Simulation summary

Formula  Case  Theory  Volume [Å³ per atom]  expt.
B2 KI  +2.4% biaxial strain in the (110) plane  PBE  41.9  unstrained KI (Fm-3m): volume 44.09 Å³/atom (diffraction)